Computed values

beta-germanium nitride, (0001) facet, 6.2 Å thick film; DFT-LDA; electron affinity χ: 5.57 eV
cubic FeSr2H6 (space group Fm-3m), neutral vacant iron site (Va_{Fe}), 36-atom simulation cell; r2SCAN+rVV10; calculated largest eigenvalue gap in the neighborhood of the Fermi level: 1.116 eV; calculated E_gap (HOMO-LUMO): 0.000 eV
tetragonal InScYN3 (space group I4mm); DFT-LDA; hole conductivity effective mass (directional harmonic mean): 0.370 m₀
WSSe, bismuth-on-selenium substitution (Bi_{Se}) in a sheet, x_Bi = 25%; HSE; calculated largest eigenvalue gap in the neighborhood of the Fermi level: 1.290 eV; calculated E_gap (HOMO-LUMO): 0.000 eV; total magnetic moment per cell: 0.999 Bohr magnetons; largest local spin magnetic moment μ_spin: 0.216 Bohr magnetons
tetragonal Zn2MnCa (space group P4/nmm); MACE-MPA-0 (machine-learned potential) (remark: doubtful: it relaxed to a cell whose proportions differ from the given one's by over 8%); elastic modulus C44: 2.27 GPa; Poisson's ratio νH in the Hill approximation: 0.443
orthorhombic Al2GaP3 (space group Imm2), (010) facet, 5.8 Å thick film; GGA-PBEsol; ionization potential (IP): 5.53 eV
γ-yttrium disilicate, (010) facet, 10.8 Å thick film; r²SCAN; γ_surf: 1.18 J m⁻²
mercury sulfide, film with its surfaces parallel to the (110) planes, approximately 10 Å thick, with Te on the outermost S sites; DFT-LDA; electron affinity χ: 4.72 eV
In2GaAsP2 (space group P4mm); GGA-PBE; density of states within about 0.4 eV of the Fermi energy: 0.377 states/eV per atom; In3AsP2–Ga3AsP2 mixing energy (P4mm endmembers as reference): 41.16 meV atom⁻¹
tetragonal CdHgSTe (space group P-4m2), neutral vacant mercury site (Va_{Hg}), 32-atom simulation cell; r²SCAN; mean radial displacement of the defect's first coordination shell (positive outward): -0.224 angstrom; maximum host-atom displacement: 0.953 angstrom
trigonal ordered AlAs0.5Sb0.5 (space group P3m1), neutral vacant aluminum site (Va_{Al}) (next to 3 As and 1 Sb), 36-atom simulation cell; HSE (remark: doubtful: the step to a band edge, which was taken from another method's bands, may not hold here); calculated E_gap (HOMO-LUMO): 0.000 eV
tetragonal germanium dioxide (space group I41/amd), sulfur-on-oxygen substitution (S_{O}), 1 out of 20; GGA-PBE; calculated largest eigenvalue gap in the neighborhood of the Fermi level: 1.517 eV; calculated E_gap (HOMO-LUMO): 1.517 eV; vs observed: undoped GeO2 (amorphous): optical gap 5.6 eV (absorption edge, fused glass)
orthorhombic WTaO4 (space group Cmmm), (100) facet, 10.5 Å thick film; GGA-PBEsol; mean nearest-neighbour (NN) spacing: 1.969 angstrom; slab thickness d between the centres of the outermost atoms: 9.813 angstrom; shortest interatomic distance: 1.872 angstrom
Pt2GeSi (space group Pmc21), neutral Ge vacancy, 32-atom cell; DFT-LDA; mean radial displacement of the defect's first coordination shell (positive outward): -0.062 angstrom; maximum host-atom displacement: 0.192 angstrom
BiSbSe2Te (space group R3m), sheet, 1 layer; r2SCAN+rVV10; ionization potential (IP): 5.79 eV
Hf3Zr2N5 (space group C2/m), neutral N interstitial, 30-atom cell; r2SCAN+rVV10; density of states within about 0.4 eV of the Fermi energy: 0.252 states/eV per atom
monoclinic AlTlPAs (space group Pm), (010) facet, 18.7 Å thick film; GGA-PBE; γ_surf: 0.40 J m⁻²
palladium, film with its surfaces parallel to the (111) planes, approximately 9 Å thick, with Pt on the outermost Pd sites; GGA-PBEsol; electron work function: 5.85 eV
trigonal NbTaTiC3 (space group P3m1), neutral nitrogen interstitial defect (N_{i}), 24-atom host supercell, chemical potentials taken from the elemental phases; GGA-PBEsol; energy of formation: 3.59 eV
B1 gallium arsenide; GGA-PBE; volume per atom: 19.6 A^3/atom; vs observed: GaAs (F-43m): volume 22.59 Å³/atom (diffraction)
trigonal Al3PAs2 (space group P3m1), (11-20) facet, 4.0 Å thick film; HSE03; calculated E_gap: 2.54 eV
wurtzite aluminum arsenide (space group P63mc), neutral native arsenic interstitial (As_{i}), 48-atom simulation cell; PBE+D3; total magnetic moment per cell: 0.996 Bohr magnetons; largest local spin magnetic moment μ_spin: 0.293 Bohr magnetons
tetragonal ordered Hf0.5Zr0.5N (space group P4/nmm), tin-on-hafnium substitution (Sn_{Hf}) (site 1 of 2), x_Sn = 12.5%; GGA-PBEsol; lattice constant a: 3.207 angstrom; c lattice constant: 18.24 angstrom; mean dopant-site bond length (CN = 6): 2.289 angstrom; volume change per atom: 1.360 %
Nb2AsP (space group Pc), (010) surface, 9.6 Å film; r2SCAN+D3(BJ)-ATM; electron affinity χ: 3.91 eV
tetragonal ThGeSe (space group I4/mmm); PET-OMat-S (machine-learned potential); heat of formation: -1.30 eV atom⁻¹
tetragonal Al2NiMn (space group P4/mmm), (110) facet, 4.0 Å thick film; GGA-PBEsol; electron work function: 4.59 eV
monoclinic GeSi2N4 (space group P21/m), (010) facet, 7.4 Å thick film; DFT-LDA; γ_surf: 2.83 J m⁻²
SrGeMoO6 (space group P312), (11-20) surface, 10.3 Å film; HSE06@PBE; calculated E_gap: 4.13 eV
trigonal AlIn2P3 (space group P3m1), (11-20) facet, 8.1 Å thick film; HSE06@PBE; calculated direct band gap: 2.341 eV
tetragonal Pd2Hf (space group I4/mmm); PET-OMat-S (machine-learned potential); volume per atom: 17.1 A^3/atom
trigonal MoNbCN (space group P3m1), oxygen-on-carbon substitution (O_{C}), x_O = 11.1%; GGA-PBE; lattice constant a: 2.966 angstrom; c lattice constant: 5.534 angstrom; mean dopant-site bond length (CN = 6): 2.241 angstrom; volume change per atom: 0.213 %
monoclinic BiSbTe3 (space group P2/m); r2SCAN+D3(BJ); heat of formation: -0.20 eV atom⁻¹